Calculated properties

PET-OMat-S (machine-learned potential) gives AgInTe2 (silver indium ditelluride) [R3m] a formation energy of -0.25 eV per atom. As measured, AgInTe2 (I-42d) has a formation enthalpy of -123 kJ/mol.
PBE gives PtNi4Al5 [P4/mmm] (remark: doubtful: it includes the strain energy of another functional's geometry) a formation energy of -0.69 eV per atom.
PBE predicts that InGa3PBi2Sb [Cm] has a formation energy of -0.05 eV per atom.
MACE-MPA-0 (machine-learned potential) predicts that SrPbS2O8 [Pmc21] has a formation energy of -2.01 eV per atom.
PBE gives ScTaRu2 [Fm-3m] (remark: doubtful: it includes the strain energy of another functional's geometry) a formation energy of -0.59 eV per atom.
LAK predicts that TiTa4VC4 [C2/m] (remark: doubtful: it includes the strain energy of another functional's geometry) has a formation energy of -0.73 eV per atom.
PBE gives Ga6AsP2Sb3 [P31m] a formation energy of -0.21 eV per atom.
LDA gives TiSi (titanium monosilicide) [Cmmm] (remark: doubtful: it includes the strain energy of another functional's geometry) a formation energy of -0.62 eV per atom. In the lab, TiSi (Pnma) shows a formation enthalpy of -143 kJ/mol (mass spectrometry).
PBEsol gives La4Zr3O12 [R-3] a formation energy of -3.54 eV per atom.
r2SCAN predicts that ordered MoGe0.5Si1.5 [Amm2] (remark: doubtful: it includes the strain energy of another functional's geometry) has a formation energy of -0.35 eV per atom.
LDA predicts that Pt5Cu3Al2 [C2/m] (remark: doubtful: it includes the strain energy of another functional's geometry) has a formation energy of -0.44 eV per atom.
PET-OMat-S (machine-learned potential) predicts that CuZnS4 [P21/c] has a formation energy of -0.23 eV per atom.